Simulation summary

HSE06+D3 predicts that potassium cadmium trichloride [Pnma] has a formation energy per atom of -1.73 eV per atom. As measured, it has a formation enthalpy of -844.7 kJ/mol, or -1.751 eV/atom (298 K, quoted from Glushko's handbook).